Cu2CdGeS3Se in Cm | GGA-PBEsol (remark: doubtful: the gap is so narrow that the bands may be inverted) | m_e* 0.05 mₑ
orthorhombic Bi2 Mg1 Zn1 Zr2 in #74 | LDA (VWN) | density of states within about 0.4 eV of the Fermi energy 0.473 states/eV per atom
tetragonal Al2 Ru1 in #139, -1.5% strain applied along the [110] axis | MACE-MPA-0 (machine-learned potential) | lowest optical phonon frequency at Γ (imaginary shown as negative) 232.7 cm-1
Rb2K2Sr3CaAs4 in Fmm2 | GGA-PBEsol | bulk modulus B 19 GPa
trigonal Hf1 S2 Se2 Ti1 in #156 | rVV10 | lowest optical phonon frequency at Γ (imaginary shown as negative) 13.73 cm-1
orthorhombic Cl3 F1 Rb2 V1 in #71, +1.6% strain applied along the [001] axis | PBEsol+U (remark: not the ground state) | magnetic moment 0.4 μ_B/atom
tetragonal Ca1 Cd1 Y1 Zn1 in #99, constrained to the CaMgYZn lattice | LDA (VWN) | density of states within about 0.2 eV of the Fermi energy 0.800 states/eV per atom | Fermi velocity averaged over the Fermi surface 3.441 10⁵ m/s
monoclinic Ba1 Be1 Ge1 O4 in #8 | GGA-PBEsol | hole effective mass m_h* harmonically averaged over directions 2.154 mₑ
monoclinic In2 Na2 Se1 Te3 in #5 | GGA-PBEsol (remark: without LO-TO splitting) | highest optical phonon frequency at Γ 200 cm-1
δ-gallium selenide in #186, -2% strain applied along the [1-100] axis | rVV10 | lowest optical phonon frequency at Γ (imaginary shown as negative) 11.80 cm-1
trigonal Cu2 La1 O4 Y1 in #164 | r²SCAN | E_f -2.5 eV atom⁻¹
monoclinic Br4 In2 K1 Na1 in #10 | GGA-PBEsol | average volume per atom 33 Å^3/atom
orthorhombic Au1 Lu1 O1 Se1 in #67 | HSE | theoretical E_gap 1.1 eV
tetragonal Ag3 Al4 Cu1 in #123 | MS-B86bl | theoretical E_gap 0.0 eV
orthorhombic Bi2 Ge1 O5 in #36, (001) biaxial strain, ε = +3% | r²SCAN | lowest optical phonon frequency at Γ (imaginary shown as negative) 35.59 cm-1 | average high-frequency dielectric constant 4.724 | n_∞ (orientational average) 2.174
monoclinic Cd3 Hg3 Se2 Te4 in #8 | GGA-PBEsol | G_Hill 13.59 GPa | Hill Young's modulus E_H 36.95 GPa | ν (Hill average) 0.359 | longitudinal wave speed c_L in a polycrystal 2.998 km/s | S-wave velocity of the polycrystalline material 1.404 km/s | Debye temperature from elastic wave velocities 147.8 K
LaInO3 in P63/mmc | r²SCAN | total (electronic + ionic) dielectric constant 19 [experimental value: LaInO3 (orthorhombic perovskite, Pnma): static permittivity 23.7 (single crystal)]
Cu2PbTe3 in Imm2 | r²SCAN | crystallographic density D_x 6.663 g/cm^3 | mean nearest-neighbour (NN) spacing 2.627 Å | lattice parameter along the a axis 4.358 Å | lattice constant b 13.28 Å | length of lattice vector c 6.175 Å | average distance from the Pb site to its 4 nearest neighbors 2.971 Å
rhombohedral Mg1 Pb3 S5 Sn1 in #160, constrained to the Pb3CdSnS5 lattice | r²SCAN | theoretical E_gap 0.5 eV
SiC in P3m1, -1.5% biaxial strain in the (11-20) plane | Tersoff (force field) (remark: doubtful: the result may have an error that comes from the set-up or the analysis) | lowest optical phonon frequency at Γ (imaginary shown as negative) 170.1 cm-1
monoclinic Al2 As2 In1 N1 in #8 | HSE | density of states within about 0.2 eV of the Fermi energy 0.022 states/eV per atom | G_Hill 48.51 GPa | Hill Young's modulus E_H 123.6 GPa | ν (Hill average) 0.274 | empirical-model Hv 7.325 GPa | longitudinal wave speed c_L in a polycrystal 5.713 km/s
trigonal Ag1 Ir2 Sn2 in #164 | MACE-MPA-0 (machine-learned potential) | E_f 0.0 eV atom⁻¹
rhombohedral Sb3 Sc1 Se1 Te5 in #160 | rVV10 | lowest optical phonon frequency at Γ (imaginary shown as negative) 19.77 cm-1
orthorhombic Ge2 N4 Sn1 in #74, (010) biaxial strain, ε = +1.5% | r2SCAN+D3(BJ)-ATM | theoretical E_gap 1.1 eV
Heusler FeCo2Ge, ε = +2.4% along [110], all other strain components zero | PBEsol+DMFT | maximum PM-phase persistent d-shell moment 2.589 Bohr magnetons | instantaneous d-shell moment (maximum over sites) 2.773 Bohr magnetons
InSbO2 in P63/mmc | GGA-PBEsol | theoretical E_gap 0.0 eV
tetragonal Ag1 Sc1 Se4 Si1 in #82 | r²SCAN (remark: without LO-TO splitting) | highest optical phonon frequency at Γ 414 cm-1
rhombohedral N2 Rb1 Ta1 in #166 | r²SCAN | crystallographic density D_x 8.361 g/cm^3 | mean nearest-neighbour (NN) spacing 2.323 Å | lattice parameter along the a axis 3.185 Å | length of lattice vector c 19.97 Å | average distance from the Rb site to its 6 nearest neighbors 2.914 Å
CuLa2N2 in I4/mmm | HSE | theoretical E_gap 0.0 eV
monoclinic Ca1 Ra3 Se3 Sr2 Te3 in #8 | r²SCAN | average high-frequency dielectric constant 5.117 | n_∞ (orientational average) 2.262
tetragonal Nb2 Ru1 in #139 | BEEF-vdW | in-plane ρ_0 × λ (⊥ c) 8.268 10⁻¹⁶ Ω m²
rhombohedral N3 W1 Y1 in #161 | GGA-PBEsol (remark: without LO-TO splitting) | highest optical phonon frequency at Γ 973 cm-1